Calculated properties

| Formula | Symmetry | System | Method | Remark | Calculated smallest direct gap [eV] | observed |
|---|---|---|---|---|---|---|
| HfSiC2 | No. 160 | -2.4% biaxial strain in the (0001) plane | HSE06 | - | 1.989 | - |
| Al2BeC2 | No. 164 | - | PBEsol | - | 2.902 | - |
| ordered Mg0.5Zn0.5O | No. 156 | +1.5% uniaxial strain along [0001] | PBEsol | - | 1.663 | Mg0.5Zn0.5O (alloy, P63mc): band gap = 4.5 eV (film) |
| 3R-CuLaO2 | - | - | HSE06 | - | 4.176 | - |
| B4 zinc oxide | - | -2% uniaxial strain along [0001] | HSE06@PBE | - | 2.620 | unstrained ZnO (hexagonal, P63mc): band gap = 3.3 eV |
| ordered Ga0.5Al0.5N | No. 123 | - | HSE06@PBE | - | 3.458 | - |
| tetragonal magnesium fluoride | - | at 2 GPa | HSE06@PBE | - | 9.430 | MgF2 (P42/mnm) at ambient pressure: optical gap = 11.8 eV (single crystal) |
| zinc blende cadmium telluride | No. 216 | +2.4% uniaxial strain along [110], other dimensions held | HSE06 | - | 1.437 | unstrained CdTe (sphalerite, F-43m): band gap = 1.5 eV (at Γ) |
| ZnK4P2 | No. 166 | - | GLLB-SC | - | 3.320 | - |
| 2H-tin disulfide | No. 164 | +1% biaxial strain in the (0001) plane, other dimensions held | r2SCAN0 | - | 3.324 | unstrained SnS2 (CdI2 type (C6), P-3m1): smallest direct gap = 2.88 eV (direct transition, optical absorption) |
| PtZrGe | No. 216 | +2% biaxial strain in the (111) plane | PBEsol | - | 1.594 | - |
| rock salt barium sulfide | - | +0.75% biaxial strain in the (111) plane | PBE0 | - | 4.068 | unstrained BaS (NaCl type, Fm-3m): smallest direct gap = 3.94 eV (single crystal, 2 K, direct gap at X point) |
| vacancy-ordered double perovskite rubidium hexachlorostannate | - | at 1 GPa | HSE06@PBE | - | 3.781 | Rb2SnCl6 (Fm-3m) at ambient pressure: optical gap = 4.42 eV (powder, diffuse reflectance) |
| zinc blende indium phosphide | No. 216 | at 4 GPa | PBE | - | 0.963 | InP (F-43m) at ambient pressure: band gap = 1.35 eV (300 K) |
| ordered AlP0.5As0.5 | No. 115 | +3% biaxial strain in the (001) plane | PBEsol | - | 1.055 | - |
| sphalerite zinc selenide | - | - | GW (G0W0@PBE) | - | 2.363 | band gap = 2.7 eV (bulk) |
| PbTiO3 | P4mm | at 8 GPa | HSEsol | - | 2.788 | - |
| ZnMgSSe | No. 156 | -1.5% biaxial strain in the (0001) plane, other dimensions held | PBE0@PBE | - | 3.547 | - |
| boron nitride | No. 216 | +3% uniaxial strain along [110] | GFN1-xTB (tight binding) | - | 9.073 | BN (hexagonal (layered), P63/mmc): smallest direct gap = 6.42 eV (film, 300 K, photocurrent excitation spectroscopy) |
| griceite (lithium fluoride) | - | at 6 GPa | HSE06@PBE | - | 12.09 | LiF (Fm-3m) at ambient pressure: band gap = 13.7 eV (single crystal, direct) |
| GeSiC2 | P-4m2 | - | GW (G0W0@PBE) | - | 2.579 | - |
| Ga2AlP2Sb | Cm | - | GW (G0W0@PBE) | - | 1.493 | - |
| zinc blende cadmium sulfide | No. 216 | +4.5% biaxial strain in the (001) plane | PBE | - | 0.795 | unstrained CdS (sphalerite, F-43m): band gap = 2.42 eV (298 K) |
| chalcopyrite GaP0.5As0.5 | - | - | PBEsol | - | 1.111 | GaP0.5As0.5 (alloy, F-43m): smallest direct gap = 2.04 eV (polycrystal, 1e+17 carriers per cm³, 300 K, electroreflectance) |
| ThCr2Si2-type Cu2BaS2 | - | +3% biaxial strain in the (001) plane | LDA | doubtful: the gap is so narrow that the bands may be crossed or inverted | 0.058 | unstrained Cu2BaS2 (α, Pnma): band gap = 2.3 eV |
| 3C-gallium phosphide | - | -3% biaxial strain in the (111) plane, other dimensions held | PBEsol | - | 2.109 | unstrained GaP (F-43m): smallest direct gap = 2.88 eV (0 K, optical absorption) |
| cubic perovskite cesium cadmium chloride | - | at 1 GPa | PBE0 | - | 4.199 | CsCdCl3 (P63/mmc) at ambient pressure: optical gap = 4.75 eV (optical absorption) |
| sodium indate | No. 166 | +1% uniaxial strain along [0001], other dimensions held | PBE0@PBE | - | 4.224 | NaInO2 (R-3m): optical gap = 3.85 eV (from a Tauc plot, at an unstated temperature, by diffuse reflectance, on a powder) |
| calcite calcium carbonate | - | +0.8% biaxial strain in the (0001) plane | PW91 | - | 5.004 | - |
| ordered Si0.5Ge0.5 | No. 51 | -1% biaxial strain in the (001) plane | GW (G0W0@PBE) | - | 1.105 | - |
| antifluorite sodium sulfide | - | +3% biaxial strain in the (110) plane | GW (G0W0@PBE) | - | 4.002 | - |
| SnSi5 | I-4m2 | +1.5% biaxial strain in the (001) plane | B3LYP | - | 1.541 | - |